Simulation summary

Compound & Space group & Case & Theory & Remark & Result & lab value \\
\hline
monoclinic BiSb₅Se₃Te₆ & Cm, #8 & 2D sheet, 2L & PBE+D3(BJ) & - & mean NN distance 2.979 Å; z_max − z_min of the atomic positions 17.03 Å; mean interlayer distance 9.875 Å & - \\
Hg3STe2 & P3m1 & neutral Hg vacancy (next to 4 Te), 24-atom cell, from the pure elements & DFT (PBE) & doubtful & energy of formation 1.28 eV & - \\
rhombohedral CoNiSi₄ & R3̄m, #166 & (112̄0) surface plane, d_slab = 9.4 Å & WC & - & DOS within ~0.2 eV of EF 0.392 states/eV per atom & - \\
NbCo3 & P63/mmc & - & DFT (PBE) & - & DOS within ~0.4 eV of EF 1.081 states/eV per atom & - \\
orthorhombic W₂GeSi₃ & Amm2, #38 & Bi on the Ge site, Bi doping level: 25% & DFT (PBEsol) & - & DOS within ~0.4 eV of EF 0.196 states/eV per atom & - \\
rhombohedral Hg₅SSe₄ & R3m, #160 & (112̄0) surface plane, d_slab = 4.3 Å & DFT (r2SCAN) & doubtful: it includes the strain energy of another functional's geometry & surface energy 0.15 J/m² & - \\
hexagonal Sc₈Te & P6̄2m, #189 & - & DFT (PBE) & - & ΔEf -0.28 eV/atom & - \\
monoclinic BaLaBiCl₈ & C2, #5 & - & DFT (PBEsol) & doubtful & me* 1.05 m0 & - \\
hexagonal TaNb₃N₄ & P6̄m2, #187 & - & DFT (r2SCAN) & - & DOS within ~0.4 eV of EF 0.090 states/eV per atom & - \\
AgCu5Sn2 & Amm2 & Au substituting for Cu (site 1 of 3), 5% Au & RPBE & - & DOS within ~0.4 eV of EF 0.252 states/eV per atom & - \\
stishovite (SiO₂) & P4₂/mnm, #136 & (100) surface plane, d_slab = 6.4 Å & DFT (PBEsol) & - & calculated smallest direct gap 4.510 eV & bulk SiO2 (P42/mnm): optical gap = 8.75 eV (single crystal, 290 K, optical absorption threshold) \\
HfMoSi & Pnma & (010) surface, 6.9 Å film & DFT (PBEsol) & - & surface energy 2.83 J/m² & - \\